Nb9O21(PO4) (I-4): calculated and measured properties

Volume
- expt.: 13.31 Å³/atom (diffraction)
- calculated, DFT-r2SCAN: 13.41 Å³/atom